DFT results

Formula & Symmetry & System & Functional & Computed lowest direct band-gap energy E$_{dir}$ [eV] & expt. \\
\hline
Bi$_{3}$SbTe$_{6}$ & Cm & - & HSE06 hybrid DFT & 0.437 & - \\
ordered GaAs$_{0.5}$P$_{0.5}$(010) & Cm & film thickness 17.6 Å & HSE06@PBE & 2.067 & GaAs0.5P0.5 (alloy, F-43m): smallest direct gap 2.04 eV (polycrystal, 1e+17 carriers per cm³, 300 K, electroreflectance) \\
BiSbTe$_{3}$ & R3m & - & HSE06 hybrid DFT & 0.325 & - \\
3R-tungsten(IV) sulfide & R3m & 2D form, thickness 1 layer & HSE06@PBE & 2.424 & bulk WS2 (3R, R3m): smallest direct gap 2.06 eV (77 K, A exciton transition energy, exciton binding not added) \\
monoclinic AlGaO$_{3}$(100) & C2/m & film thickness 11.7 Å & HSE06@PBE & 4.985 & AlGaO3 (alloy, R-3c): band gap 6.45 eV (film, XPS energy-loss onset) \\
WMoS4 & Cm & - & DFT (PBE) & 1.275 & WMoS4 (alloy, P63/mmc): smallest direct gap 1.92 eV (80 K, reflectance) \\
SnGe3S2Se2 & Pm & sheet, 2 layers & rVV10 & 1.285 & - \\
CdI2-type magnesium dibromide & - & 2D form, 4 layers thick & HSE06 hybrid DFT & 5.790 & bulk MgBr2 (P-3m1): band gap 8.2 eV \\